DFT results

formula & symmetry & case & functional & remark & result & experiment \\
\hline
Sc6MnAs2 & P-62m & (10-10) surface, 6.2 Å film & LDA & - & near-Fermi-level density of states (DOS, window half-width ≈ 0.2 eV) 1.190 states/eV per atom & - \\
intermetallic NbPd3Zn2 & P4/mmm, #123 & Ta_Nb, 1 out of 4 & HISS & - & near-Fermi-level density of states (DOS, window half-width ≈ 0.4 eV) 0.311 states/eV per atom & - \\
cesium rhodium selenide CsRhSe2 & R3m, #160 & neutral V_Cs, 28 atoms per supercell, pure elements as reference & HSE06 & doubtful: it includes the strain energy of another functional's geometry & E_form 1.7 eV & - \\
intermetallic Ta3W4Cr & P4/mmm, #123 & (110) face, 8.9 Å thin film & PET-OMat-S (machine-learned potential) & - & γ_surf 2.8 J/m2 & - \\
Sc4IrCu2Zn & R-3m & (10-10) surface, 6.6 Å film & rev-vdW-DF2 & - & near-Fermi-level density of states (DOS, window half-width ≈ 0.2 eV) 0.799 states/eV per atom & - \\
Ge7Si7C2 & P1 & In substituting for Si (site 2 of 7), 1 in 14 & MS2 & doubtful: it includes the strain energy of another functional's geometry & substitution energy E_sub 1.4 eV & - \\
barium bismuth oxide BaBi2O6 & Fddd, #70 & (010) face, 4.0 Å thin film & optPBE-vdW & - & E_vac − E_CBM 5.3 eV & - \\
scandium tin bismuth nitride Sc4SnBiN2 & P-6m2, #187 & C_N, 1 out of 8 & r2SCAN & - & near-Fermi-level density of states (DOS, window half-width ≈ 0.4 eV) 0.426 states/eV per atom & - \\
Ga5NP4 & Imm2, #44 & - & r2SCAN & - & theoretical band gap 0.6 eV & - \\
MgBe7C4 & P-43m & - & r2SCAN & - & mean atomic volume 8 A^3/atom & - \\
barium iron tantalate (Ba2FeTaO6) & P4/mmm, #123 & neutral V_O (next to 1 Fe and 1 Ta), 30-atom simulation cell & PBEsol & not the ground state & near-Fermi-level density of states (DOS, window half-width ≈ 0.4 eV) 0.228 states/eV per atom; near-EF spin polarization -61.18 %; net spin magnetic moment per cell 10.73 μ_B; maximum local spin moment 3.346 μ_B & - \\
intermetallic MgIr8 & I4/mmm, #139 & (100) face, 8.2 Å thin film & r2SCAN & - & γ_surf 3.1 J/m2 & - \\
intermetallic Y2ScAu & Imm2, #44 & (010) face, 10.2 Å thin film & PBEsol & - & γ_surf 1.1 J/m2 & - \\
HfTiInAl & I4/mmm & - & PBEsol+DMFT & - & maximum long-time d-shell magnetic moment in the paramagnetic phase 0.290 μ_B; maximum instantaneous local moment of a d shell 1.637 μ_B; mass enhancement m*/m 1.191 & - \\
scandium silicide Sc3Si5 & P31m, #157 & neutral H_i, 24-atom simulation cell & PBEsol & - & near-Fermi-level density of states (DOS, window half-width ≈ 0.4 eV) 0.274 states/eV per atom & - \\
HfZrSbAs & P-3m1, #164 & neutral Sb_i, 32 atoms per supercell, pure elements as reference & optB88-vdW & doubtful: it includes the strain energy of another functional's geometry & E_form 5.3 eV & - \\
RuFeIr3 & - & (001) film, about 10 Å thick (on the ordered crystal's own axes), with Pt for the outermost Ir & vdW-DF-C09 & - & near-Fermi-level density of states (DOS, window half-width ≈ 0.2 eV) 1.207 states/eV per atom; near-EF spin polarization 9.74 %; maximum local spin moment 1.960 μ_B & - \\
2H-tungsten(IV) telluride & - & Cl_Te, 1 out of 16 & HSE06 & - & theoretical largest eigenvalue gap in the neighborhood of the Fermi level 0.348 eV; theoretical occupied-unoccupied gap 0.000 eV & WTe2 (1T' monolayer, Pmn21): band gap 0.06 eV (monolayer, film, ARPES) \\
GaAlSTeSe & P1 & - & PBEsol & - & longitudinal sound speed in the polycrystalline material 3.551 km/s; polycrystalline shear wave velocity 2.096 km/s; θD from elastic constants 233.8 K & - \\
intermetallic La6PdIn2 & P-62m, #189 & - & MACE-MPA-0 (machine-learned potential) & - & mean atomic volume 32 A^3/atom & - \\
barium lanthanum antimonide BaLa5Sb6 & C2/m, #12 & (010) face, 20.8 Å thin film & BLYP & doubtful: the cells may differ in a second way, such as a distortion that only some of them made, so their differences needn't come from the stated change & near-Fermi-level density of states (DOS, window half-width ≈ 0.2 eV) 0.285 states/eV per atom & - \\
Ca3Au9Sn2 & C2/m & neutral Au vacancy (next to 4 Au and 4 Sn), 28-atom cell & r2SCAN & - & near-Fermi-level density of states (DOS, window half-width ≈ 0.4 eV) 0.358 states/eV per atom & - \\
silicon ditelluride (SiTe2) & P21/c, #14 & two-dimensional crystal, layer number N = 1 & PBEsol & - & E_vac − E_CBM 3.7 eV & - \\
intermetallic PdIn2 & Fddd, #70 & (100) face, 8.2 Å thin film & vdW-DF-cx & - & work function 4.0 eV & - \\
La3SnSb2 & Immm & neutral Sn vacancy, 30-atom cell & SOGGA & - & near-Fermi-level density of states (DOS, window half-width ≈ 0.4 eV) 0.537 states/eV per atom & - \\
TiMo3S7Te & P3m1 & - & rVV10 & - & length of lattice vector a 3.265 Å; c 25.46 Å & - \\
SnSb11 & P3m1 & Bi substituting for Sn, 1 in 4 & PBEsol & - & near-Fermi-level density of states (DOS, window half-width ≈ 0.4 eV) 0.286 states/eV per atom & - \\
intermetallic LaSc3Al8 & Cm, #8 & neutral V_Al (site 4 of 4), 36-atom simulation cell & PBEsol & - & near-Fermi-level density of states (DOS, window half-width ≈ 0.4 eV) 0.654 states/eV per atom & - \\
SnO2 & Fd-3m & - & PBEsol & - & bulk elastic modulus 89 GPa & SnO2 (P42/mnm): bulk modulus 212.3 GPa (adiabatic) \\
intermetallic ScV2 & I4/mmm, #139 & (101) face, 9.0 Å thin film & HSE06 & - & work function 3.5 eV & - \\
hafnium tin selenide Hf2Sn3Se10 & C2/m, #12 & two-dimensional crystal, 2-layer slab & HSE06+D3(BJ) & - & ionization potential 6.4 eV & - \\
intermetallic VMnFeAl & F-43m, #216 & - & PET-OMat-S (machine-learned potential) & - & frequency of the lowest Γ-point optical mode (negative values denote imaginary frequencies) 232.4 cm-1 & - \\